{"compound": "AlIn3NSb3", "space_group": "R3m", "method": "LDA", "volume [Å³ per atom]": 26}
{"compound": "alpha-lithium nitride", "system": "(0001)-plane biaxial strain: -0.5%", "method": "SevenNet-l3i5+D3(BJ) (machine-learned potential)", "volume [Å³ per atom]": 11, "expt.": "unstrained Li3N (P6/mmm): volume = 11.36 Å³/atom (diffraction)"}
{"compound": "Au", "space_group": "Fm-3m", "system": "+0.8% biaxial strain in the (001) plane", "method": "PET-OMAD-S (machine-learned potential)", "energy relative to the unstrained cell [meV/atom]": 0.348, "mean in-plane stress, positive in tension [GPa]": 0.417}
{"compound": "NbRu2Si2Zr", "space_group": "Pm", "system": "(010)-plane biaxial strain: +1%", "method": "r2SCAN", "density of states within about 0.4 eV of the Fermi level [states/eV per atom]": 0.609, "energy relative to the unstrained cell [meV/atom]": 2.600, "mean in-plane stress, positive in tension [GPa]": 2.461}
{"compound": "Pb3Te4Zn", "space_group": "R-3m", "method": "PET-MAD-S 1.6 (machine-learned potential)", "elastic constant C11 [GPa]": 45.39, "elastic constant C12 [GPa]": 45.03, "elastic constant C13 [GPa]": 31.69, "elastic constant C33 [GPa]": 68.47, "elastic constant C44 [GPa]": 20.34}
{"compound": "In4SSe2Te", "system": "two-dimensional crystal", "method": "PBE", "electron effective mass [electron masses]": 0.20}
{"compound": "ordered ZrS1.75Se0.25", "space_group": "R3m", "method": "PET-MAD-S 1.6 (machine-learned potential)", "formation energy [eV per atom]": -1.8}
{"compound": "C6Si5Sn", "space_group": "P3m1", "method": "GFN1-xTB (tight binding)", "bulk modulus [GPa]": 201}